* Cd2PbO4 (C2/m, No. 12): HISS+SOC calculated smallest direct gap 2.008 eV
* Zr4CO (P2/m, No. 10): PBEsol density of states within about 0.2 eV of the Fermi level 0.940 states/eV per atom, shear modulus (Hill average) 46.70 GPa, Young's modulus (Hill average) 126.6 GPa, Poisson's ratio (Hill average) 0.355, longitudinal speed of sound in a polycrystal 5.570 km/s, transverse speed of sound in a polycrystal 2.638 km/s
* Cu2Ga2SeSTe2 (C2, No. 5): PBEsol (remark: doubtful: the gap is so narrow that the bands may be inverted) mean electron mass 0.04 m_e
* wurtzite ZnTe: PBEsol on HSE06 bands + spin-orbit coupling electron mobility at 300 K (mean over directions) 1190 cm²/(V s), electron mobility at 300 K (in the basal plane) 1114 cm²/(V s), electron mobility at 300 K (along c) 1344 cm²/(V s), hole mobility at 300 K (mean over directions) 150.2 cm²/(V s), hole mobility at 300 K (in the basal plane) 179.7 cm²/(V s), hole mobility at 300 K (along c) 91.17 cm²/(V s); vs lab value: ZnTe (F-43m): electron mobility = 340 cm²/(V s) (298 K), hole mobility = 100 cm²/(V s) (298 K); ZnTe (zinc blende, F-43m): hole mobility = 100 cm²/(V s) (approximate); ZnTe (zincblende, F-43m): electron mobility = 340 cm²/(V s) (300 K)
* AgBiOSe (P4/nmm, No. 129), (110)-plane biaxial strain: -3%: HSE06 lowest optical phonon at the zone centre (negative if imaginary) 26.15 cm⁻¹
* BaSiSe3 (C2/m, No. 12): PBEsol shear modulus (Hill average) 11.19 GPa, Young's modulus (Hill average) 29.79 GPa, Poisson's ratio (Hill average) 0.331, longitudinal speed of sound in a polycrystal 3.030 km/s, transverse speed of sound in a polycrystal 1.523 km/s
* scheelite-type YVO4, uniaxial strain ∥ [001]: -2%: PBEsol lowest optical phonon at the zone centre (negative if imaginary) 151.9 cm⁻¹, mean electronic relative permittivity 5.119, long-wavelength refractive index (mean over directions) 2.263, birefringence (extraordinary less ordinary index) -0.102; vs lab value: unstrained YVO4 (I41/amd): size of the birefringence = 0.2268 (single crystal, at 589 nm, positive uniaxial); unstrained YVO4 (tetragonal, I41/amd): refractive index = 2.1 (single crystal, average index)
* Ru4Zr3Ge (Im-3m, No. 229): HSE06 calculated band gap 0.00 eV